Task: estimate the LDA result for marcasite iron ditelluride (Pnnm).
Answer: cell volume per atom 20 Å³ per atom
In experiments on it, the volume is 21.44 Å³/atom (diffraction).

Q: What does GGA-PBEsol give for Na2TiO3 (C2/c)?
A: The cell volume per atom is 11 Å³ per atom.

Q: What does PET-OMat-S (machine-learned potential) give for monoclinic PdNiSi2 (P2_1/m)?
A: The cell volume per atom is 14 Å³ per atom.

Task: estimate the LDA result for rock-salt cadmium sulfide (Fm-3m).
Answer: cell volume per atom 19 Å³ per atom
In experiments on CdS (F-43m), the volume is 24.81 Å³/atom (diffraction).